Task: estimate the WC result for O-site N in Cs3CuO (#194) (1 in 6) (remark: doubtful).
Answer: total spin magnetic moment of the cell 1 μ_B

Q: What does LDA give for r-boron nitride?
A: The harmonic mean of the directional hole effective masses is 0.881 mₑ.

Task: estimate the PET-OMat-S (machine-learned potential) result for the (100) RuCuAl4 surface (#97) (12.0 Å film).
Answer: surface energy per unit area 1.57 J/m2

Task: estimate the PBE result for the (110) chalcopyrite copper gallium diselenide surface (8.0 Å film).
Answer: conduction band minimum below the vacuum level 4.15 eV
Measurements on CuGaSe2 (I-42d) find an electron affinity of 4 eV.

Task: estimate the LDA result for a two-dimensional structure of CdHgCl4 (#12) (2 layers).
Answer: calculated min. direct gap 2.346 eV

Q: What does PBEsol give for the (100) Au5CuSn6 surface (#12) (13.2 Å film)?
A: The surface energy per unit area is 0.80 J/m2.

Q: What does PBE+D3(BJ) give for Zr2SSe2Te (Pm)?
A: The lattice constant a is 6.215 Å, the length of lattice vector b is 3.727 Å, the unit-cell parameter c is 6.476 Å, the density is 5.536 g/cc, the average nearest-neighbor distance ⟨d_NN⟩ is 2.647 Å and the angle β between the conventional lattice vectors a and c is 90.63 °.

Task: estimate the PBE result for the (100) FeCoNi surface (#44) (4.9 Å film).
Answer: surface energy per unit area 2.29 J/m2

Q: What does PBE give for a neutral Al-site vacancy (site 3 of 3) in TiAl3O6 (#146) (40-atom cell) (remark: doubtful)?
A: The D(E) averaged from about 0.4 eV below to about 0.4 eV above E_F is 0.144 states/eV per atom and the electron spin polarization in an energy window around E_F is 75.34 %.

Q: What does MACE-MPA-0 (machine-learned potential) give for the (110) cubic elpasolite Rb2KCrF6 surface (12.7 Å film)?
A: The surface energy per unit area is 0.39 J/m2.

Task: estimate the r²SCAN result for Sc9B3In2Sn (#164).
Answer: mixing enthalpy with respect to Pm-3m Sc3BIn and Pm-3m Sc3BSn -4.479 meV atom⁻¹

Q: What does LDA give for In-site Pb (site 1 of 5) in In5AlAs6 (#156) (1 in 15)?
A: The substitution energy is 1.22 eV.

Q: What does PBE+D3(BJ) give for a sheet of In2TeSe (R3m) (1 layer) (remark: doubtful)?
A: The valence band maximum below the vacuum level is 5.30 eV.

Task: estimate the PBEsol result for the (100) Hf4CN surface (#65) (7.6 Å film).
Answer: D(E) averaged from about 0.2 eV below to about 0.2 eV above E_F 0.834 states/eV per atom

Q: What does SevenNet-0 (machine-learned potential) give for AgW (Pm-3m)?
A: The average volume per atom is 17.0 Å3/atom.

Q: What does PBE give for the (010) HZO surface (#59) (7.1 Å film)?
A: The conduction band minimum below the vacuum level is 2.26 eV.

Q: What does r²SCAN give for tin dioxide (#181)?
A: The average volume per atom is 22.9 Å3/atom.
In the lab, SnO2 (P42/mnm) shows a volume of 11.91 Å³/atom (diffraction).

Q: What does rSCAN give for the (001) LiZn surface (#227) (8.9 Å film)?
A: The WF is 3.38 eV.

Task: estimate the LDA result for MgSnSSe (#160).
Answer: average volume per atom 21.7 Å3/atom

Q: What does r²SCAN give for Sb-site Si in Ga2AsSb (#156) (1 in 9)?
A: The lattice constant a is 4.126 Å, the unit-cell parameter c is 6.868 Å, the average distance from the dopant site to its 4 nearest neighbors is 2.394 Å and the relative change in mean atomic volume is -2.110 %.

Q: What does r²SCAN give for the (100) γ-triphosphorus pentanitride surface (3.9 Å film) (remark: doubtful: the gap is so narrow that the bands may be crossed or inverted)?
A: The calculated min. direct gap is 0.257 eV.

Q: What does HSE06@PBE give for the (010) InGaS3 surface (#9) (10.0 Å film)?
A: The calculated min. direct gap is 1.462 eV.
Experiment gives bulk InGaS3 (P61) a band gap of 2.73 eV (imaging spectroscopic ellipsometry).

Q: What does PBE+D3(BJ) give for a sheet of MoPBr (R3m) (1 layer)?
A: The formation energy is -0.13 eV/atom.

Q: What does r²SCAN give for Zr substituting for Hf (site 3 of 5) in Hf5VC2N4 (Cm) (1 in 15) (remark: doubtful: it includes the strain energy of another functional's geometry)?
A: The substitution energy is 0.29 eV.